crystal & space group & system & theory & remark & highest-frequency Γ mode without LO–TO splitting [cm⁻¹] & experiment \\
\hline
Be$_4$SnSSe$_4$ & Imm2, orthorhombic & - & DFT-PBEsol & without LO-TO splitting & 589 & - \\
zinc blende iron mononitride & F$\bar{4}$3m, cubic & (001) plane strained biaxially by +0.5% & DFT-r2SCAN & without LO-TO splitting & 658 & - \\
Mg$_2$CaSb$_2$ & P$\bar{3}$m1, trigonal & - & DFT-PBEsol & without LO-TO splitting & 244 & - \\
GeSSe & - & two-dimensional (2D) nanosheet, in-plane uniaxial ε = +1.2%, ⊥ shortest lattice translation & CHGNet 0.3.0 (machine-learned potential) & without LO-TO splitting & 274 & - \\
Ir$_2$MgO$_4$ & Fd$\bar{3}$m, cubic & +3% equibiaxial strain in (001), other strain components zero & DFT-PBEsol & without LO-TO splitting & 519 & - \\
trinickel silicide & Pm$\bar{3}$m, cubic & (001) plane strained biaxially by +2% & DFT-r2SCAN & without LO-TO splitting & 333 & - \\
Sr2MgWO6 & I4/m & - & DFT-PBE & without LO-TO splitting & 811 & highest zone-centre phonon 857 cm⁻¹ (powder, Raman) \\
OsMoTa$_2$ & Fm$\bar{3}$m, cubic & +3% equibiaxial strain in (001), other strain components zero & SevenNet-l3i5 (machine-learned potential) & without LO-TO splitting & 117 & - \\
tetragonal hafnium oxide & - & under 12 GPa & DFT-r2SCAN & without LO-TO splitting & 724 & HfO2 (P21/c) at ambient pressure: highest zone-centre phonon 773 cm⁻¹ (Raman scattering) \\
WC-type chromium monocarbide & - & (0001) plane strained biaxially by -2% & DFT-PBE & without LO-TO splitting & 622 & - \\
AlGa$_3$In$_4$N$_8$ & Pm, monoclinic & - & MACE-MPA-0 (machine-learned potential) & without LO-TO splitting & 667 & - \\
ZnMgO$_2$ & P4/mmm, tetragonal & -0.8% axial strain in the [110] direction & DFT-PBE & without LO-TO splitting & 479 & - \\
Nb$_2$Ti$_2$CN$_3$ & Pmmm, orthorhombic & - & PET-OMAD-S (machine-learned potential) & without LO-TO splitting & 716 & - \\
Zr$_2$HfSiO$_8$ & P$\bar{4}$m2, tetragonal & - & SevenNet-0 (machine-learned potential) & without LO-TO splitting & 710 & - \\
rock salt nickel oxide & - & under 20 GPa & DFT-PBE & doubtful; without LO-TO splitting & 420 & NiO (Fm-3m): highest zone-centre phonon 399 cm⁻¹ (at room temperature, by infrared reflectivity, on a single crystal) \\
nickel chloride & - & two-dimensional (2D) nanosheet, -1.2% equibiaxial in-plane strain & DFT-PBEsol & without LO-TO splitting & 272 & - \\